Calculations on Fe2GeSi (space group P4/mmm) with r²SCAN yield a shear modulus of elasticity of 85 GPa and an elastic modulus (E) of 228 GPa.

With r²SCAN, we obtain for W2MnNaO8 (space group P-1) a density of 6.84 g/cm3, an energy relative to the most stable decomposition products of -1 meV atom⁻¹ and a cohesive energy per atom of 5.87 eV/atom.

Calculations on Al2CuAgO4 (space group R-3m) with r2SCAN+rVV10 yield a magnetic moment of 0.00 μB per atom.

Calculations on NiNdGe(101) (space group Pnma) with r²SCAN yield an adsorption energy of the undissociated CH4 molecule with the r²SCAN meta-GGA of -0.20 eV.

Calculations on CuNi2Si(331) (space group Fm-3m) (no spin) with r²SCAN yield a work function Φ of 4.71 eV.

Calculations on Cu3Se2 (space group Imma) with r²SCAN yield a volume per atom of 17.6 Å³/atom. Measurements on Cu3Se2 (P-421m) find a volume of 17.54 Å³/atom (diffraction).

With r2SCAN+rVV10, we obtain for Al2Zn12CuCs (space group P-62m) a volume per atom of 17.6 Å³/atom.

Calculations on V12IrTm5K12Rb6O48 (space group P-31m) with r²SCAN yield a ΔHf of -2.73 eV/atom.

Calculations on Nb3Ru7O20 (space group Cmm2) with r²SCAN yield an energy relative to the most stable decomposition products of 35 meV atom⁻¹ and a DOS(EF) of 0.27 per eV per atom.

With r2SCAN+rVV10, we obtain for SnCaS2(0001) (space group R-3m) (another cut) (remark: may be polar) a surface energy of 1.90 J/m2.

Calculations on Nb3Co2Au3 (space group P4/mmm) with r²SCAN yield a volume per atom of 16.0 Å³/atom.

Calculations on Sn2Zr(311) (space group Fddd) with RPBE yield an Ead of H using RPBE of -0.24 eV.

Calculations on Au5K (space group P6/mmm) with r²SCAN yield a magnetic moment of 0.00 μB per atom.

Calculations on Zr2Cr2GeO12 (space group Pbcn) with HSE06 yield a calculated bandgap energy of 3.42 eV.

With r2SCAN+D4, we obtain for VBiO4 (space group P2_1/m) a density of 6.12 g/cm3. In experiments on VBiO4 (pucherite, Pbcn), the density is 6.57 g/cm³ (calculated from X-ray cell).

With r²SCAN, we obtain for Au2Mo3Ta(001) (space group P2_1/m) (remark: on (001), next to Au) a dissociative adsorption barrier of gas-phase H2O (r2SCAN) of 1.35 eV, a ΔE‡_diss(H2O*, r²SCAN) of 1.60 eV, an ETS(H2O dissociation, r²SCAN) of 1.35 eV and a final-state energy for H2O dissociation onto adjacent sites (r2SCAN) of 0.84 eV.